Calculated properties

## 4H-CSi, Be(Si) defect, in its lowest form at each charge
HSE results
remark: not checked against measurements
formation energy relative to the unstrained crystal at -1.5% hydrostatic volume strain, charge -1, Fermi energy at the valence band edge: -5 meV
formation energy relative to the unstrained crystal at +1.5% hydrostatic volume strain, charge -1, Fermi energy at the valence band edge: -2 meV
formation enthalpy change of the defect in charge state -1 with -2% equibiaxial strain in the (001) plane, Fermi energy at the valence-band edge: -153 meV
formation enthalpy change of the defect in charge state -1 with +2% equibiaxial strain in the (001) plane, Fermi energy at the valence-band edge: -121 meV
E_form(ε = -1%) − E_form(ε = 0), uniaxial σ ∥ [100], q = -1, E_F = E_V, lowest-energy orientation: -88 meV
E_form(ε = +1%) − E_form(ε = 0), uniaxial σ ∥ [100], q = -1, E_F = E_V, lowest-energy orientation: -48 meV

## rocksalt MgO with 1 Mg replaced by Be in a supercell of 16 formula units, (111) film at -1% biaxial strain, space group Cm, pseudocubic axes a ≤ b ≤ c
r²SCAN+rVV10 results
remark: this method missed its lab check; r2SCAN+rVV10 missed a lab check of how strain shifts anatase's soft mode
soft-mode frequency (E ∥ a): 418 cm-1
ω_soft (E ∥ b): 418 cm-1
soft-mode frequency along the c axis: 376 cm-1
fractional soft-mode contribution to ε_ion along a: 0.13
b-axis soft-mode contribution normalized to the b-axis ionic dielectric constant: 0.13
relative weight of the soft mode in the phonon part of the permittivity (E ∥ c): 0.12

## CH₃NC(CH₃)NCH₂ adsorbed on the Co(0001) surface
RPBE//rev-vdW-DF2 results
remark: the same calculation in rev-vdW-DF2 missed its lab check on binding energies
adsorption free energy in the harmonic approximation at 200 °C and 10 Pa: 0.56 eV
adsorption free energy in the harmonic approximation at 300 °C and 10 Pa: 0.85 eV
adsorption free energy in the harmonic approximation at 400 °C and 10 Pa: 1.14 eV

## B₄Rh₅ [P6₃/mmc]
rev-vdW-DF2 results
remark: has imaginary modes
volume: 11 Å3/atom
experiment: volume = 10.72 Å³/atom (diffraction)

## underdense amorphous InGaZnO₄ of density 5.53 g/cm³, Zn atom (bonded to 4 O at 1.91 to 2.05 Å), defect-free, quenched sample 7
HSE06 on r²SCAN geometries results
remark: such values missed their lab check; a learned potential made the glass
QCC C_Q for Zn-67: 22.1 MHz

## α-phase In₂Se₃ monolayer, in a form that is polar, but stacked as AbBaC, on its own relaxed lattice
r²SCAN+rVV10 results
remark: not checked against measurements
energy relative to the polar phase: 7.01 meV per 5-atom cell

## In-Ga-O in the amorphous phase (In:Ga at. ratio 1:1), Ga atom (bonded to 4 O; 2.54 Å from the defect) at an O vacancy (charge +2; the missing O was bonded to 2 In and 1 Ga; nearest metals In at 2.1 Å, Ga at 2.5 Å, In at 2.6 Å, In at 3.2 Å and In at 3.3 Å)
r²SCAN results
remark: such values missed their lab check; a learned potential made the glass; includes a lasting rearrangement of the glass
gallium-71 quadrupolar coupling C_Q: -12.8 MHz
quadrupolar asymmetry: 0.63

## wurtzite ZnO alloyed with Mg at 66.7% of the cation sites, (0001) film at -3% biaxial strain, one quasi-random Mg32Zn16O48 cell
r²SCAN+rVV10 results
mean Mg charge state from Bader partitioning, positive for electron loss: 1.73 e
mean Zn charge state from Bader partitioning, positive for electron loss: 1.26 e
mean O charge state from Bader partitioning, positive for electron loss: -1.57 e

## amorphous Si₃N₄ surface with 4.3 NH₂ nm⁻² and 4.3 NH nm⁻², reaction Ru(PhEt)(Et-chd) → Ru(PhEt)* + Et-chd (Ru(PhEt)(Et-chd) = (1-ethyl-1,4-cyclohexadiene)(ethylbenzene)ruthenium), 1.16 nm² cell
HSE06-D3(BJ)//r²SCAN+rVV10 results
remark: r2SCAN+rVV10 missed its lab check on barriers; a lower path may exist; an approximate top, which may be no true saddle; its edge-sharing tetrahedra may be unusually reactive; one patch of a glass that a learned potential made; the slab has a lower form
E_TS relative to the separated reactants: 0.81 eV

## α-quartz O₂Si, V(Si)-Liᵢ complex, charge -2, spin 1/2, about C1 symmetry, nucleus: Si with 4 O at 1.61 to 1.62 Å, 4.21 Å from the atom with the most spin
PBEsol on HSE06 geometries results
remark: HSE06, which gave the structure, may spread the hole too far; the isotropic part lacks core polarization
²⁹Si isotropic hf coupling (A_xx + A_yy + A_zz)/3: -4.40 MHz
A_dip(²⁹Si) (A∥ = A_iso + 2A_dip): -0.56 MHz

## free pair of neutral indium and platinum atoms, lowest electronic state found, positive if the Pt end is positive
scalar-relativistic r²SCAN results
dipole moment at R = 1.5 Å: -0.94 D
dipole moment at R = 1.6 Å: -1.07 D
dipole moment at R = 1.8 Å: -1.23 D
dipole moment at R = 2 Å: -1.34 D
dipole moment at R = 2.2 Å: -1.35 D

## SZn [P6₃mc], 1/3[1̄21̄0](101̄0) slip, between atomic planes 1.10 Å apart, between its closer planes
r²SCAN results
remark: not checked against measurements
unstable SFE with both in-plane and out-of-plane relaxation: 1083 mJ/m²
fractional slip displacement at the energy maximum, with lateral as well as normal relaxation: 0.5

## amorphous indium gallium zinc oxide with an atomic ratio of In:Ga:Zn = 1:1:2, O atom (bonded to 2 Ga and 1 Zn; 3.12 Å from the defect) (the higher in shift of 2 such) at an O vacancy (charge +2; the missing O was bonded to 1 In and 2 Ga; nearest metals In at 2.2 Å, Ga at 3.0 Å, Ga at 3.0 Å, Zn at 3.1 Å and Ga at 3.4 Å)
r²SCAN results
remark: not checked against measurements; a learned potential made the glass; without the cell's charged background, about 0.2 eV higher per unit of positive charge; with the core hole its sign may differ
initial-state chemical shift of the O 1s binding energy from its mean in the defect-free film: 0.41 eV
initial-state O 1s core-level binding energy shift relative to the same atom in the defect-free structure: 0.34 eV

## mono-F-terminated Si(111), one F per top-layer Si, etch step ClF(g) → Cl (on the site's own Si) + F (on the site's own Si), with the surface's Si-Si (the named bond) and Si-F parted (the first reaction of ClF near the Si-Si back bond of (*Si)3SiF), 1.15 nm² cell
rev-vdW-DF2//r²SCAN+rVV10 results
remark: not checked against measurements
E_ads before reaction (negative = bound): -0.11 eV
energy of the product relative to the separated reactants: -3.62 eV

## Pd2Si [P-62m], (10-10) surface, outer planes as cut: Pd/Si/Pd/Pd2Si at depths of 0.0/0.3/0.7/2.2 Å
r²SCAN+rVV10//rev-vdW-DF2 results
remark: not checked against measurements
electron work function: 4.8 eV
experiment: Pd2Si (P-62m): work function = 5.1 eV (approximate mid-value of reported values)

## vacancy-compensated Er-doped ZrO₂ (monoclinic, P21/c) with 12.5% Er on cation sites and 3.12% vacancies on O sites, stress-free, one quasi-random Zr28Er4O62 cell
r²SCAN+rVV10 results
mean strain-clamped static permittivity, electronic plus ionic: 19.2
minimum principal static dielectric constant (clamped, constant strain): 16.6
second-largest principal static permittivity at constant strain: 19.7
largest principal low-frequency dielectric constant, clamped (fixed strain): 21.4

## a-HfO₂ with 6.7 F/nm², reaction Hf* + 4 F* + 2 HCl(g) → Hf vacancy + HfF2Cl2(g) + 2 HF(g) at a top Hf atom (originally bonded to 5 F and 1 O), 1.19 nm² cell
rev-vdW-DF2//r²SCAN+rVV10 results
remark: r2SCAN+rVV10 missed its lab check on which materials etch; one patch of a glass that a learned potential made; the surface is metastable, as it has a lower form
overall energy of reaction per atom etched: 3.82 eV

## interstitially incorporated Pb in amorphous Al₂O₃, charge +2, Fermi level at mid-gap, mean over cells' lowest sites
r²SCAN+rVV10 on r²SCAN geometries results
remark: not checked against measurements; a learned potential made the glass; the glass settled further in some cells
incorporation energy with respect to bulk Pb: 1.61 eV
solution energy (atomic Pb reference): -1.49 eV

## self-supporting (112)-cut sheet of tetragonal anatase (I41/amd) TiO₂ made up of 6 layers of cations, with 1 HF taken up on each face per 29 Å² cell
r²SCAN on r²SCAN+rVV10 geometries results
remark: not checked against measurements
surface formation energy (mean of both faces, relative to the crystal and free HF at 0 K): 0.1 J/m^2
[E(slab + n HF) − E(bare slab) − n E(HF)]/n: -1.616 eV

## zinc-blende GaAs [F-43m], vacancy of As, net spin 1 μB at charge 0 and 0 μB at charge -1
DD-r²SCAN + one-dimensional multiphonon theory with HSE06 coupling results
remark: one charge is never the lowest (negative U); one vibration describes it poorly; from an extrapolated curve; other routes probably dominate; near or past the s-wave limit, so it only shows fast capture; such values missed their lab check badly, and real capture can be far faster
direct nonradiative multiphonon hole capture cross section at T = 300 K, initial charge state -1: 5.3e-15 cm²

## Sn at the Σ3 (111)[1-10] symmetric tilt grain boundary in bcc Mo, 1.45 solute atoms per nm²
RPBE results
remark: the same calculation in r2SCAN missed its lab check
ΔE_seg of the lowest-energy segregation site vs. the most stable bulk Mo site (negative = favourable): -1.04 eV

## gaseous Al(allyl)3, name: tris(allyl)aluminium
ωB97M-V//ωB97X-D3(BJ) results
C 2p contribution to the orbital occupied by the extra electron in the rearranged anion: 81 %
Al 3s contribution to the orbital occupied by the extra electron in the rearranged anion: 6 %
H 1s contribution to the orbital occupied by the extra electron in the rearranged anion: 5 %
root-mean-square (RMS) radius of the attached electron's orbital in the structurally rearranged anion: 1.9 angstrom

## polar Pca2₁ HfO₂ containing Sr on 3.12% of cation sites together with compensating O-site vacancies on 1.56% of O sites, (111) film at 0% biaxial strain, one quasi-random Hf31SrO63 cell, single domain, axis 1 the long one and 3 along the polarization as counted from fluorite
r²SCAN results
remark: not checked against measurements
piezoelectric stress constant e33: -1.27 C m⁻²
piezoelectric stress constant e31: -1.73 C m⁻²
piezoelectric stress constant e32: -1.54 C m⁻²
piezoelectric stress constant e15: -0.30 C m⁻²
piezoelectric stress constant e24: 0.54 C m⁻²

## the reaction Rh(acac)(cod)* → Rh(CH3C(O)CHC(CH2)O)(cod)* + H* on Rh(111) precovered with 10.2 Si per nm², 1.57 nm² cell, acac: acetylacetonate, cod: 1,5-cyclooctadiene
harmonic transition-state theory on RPBE//rev-vdW-DF2 results
remark: a bond is so stretched that an adsorbate may be little more than its pieces; an adsorbed state may be short-lived; the barrier may be far too high, as the path may not begin at the reactant's lowest pose; only an estimate, as no saddle converged; may be too fast, as any rise to the separated fragments isn't counted
decadic logarithm of the forward rate coefficient in s⁻¹ at 200 °C: -1.6
decadic logarithm of the forward rate coefficient in s⁻¹ at 300 °C: 0.8
decadic logarithm of the forward rate coefficient in s⁻¹ at 400 °C: 2.4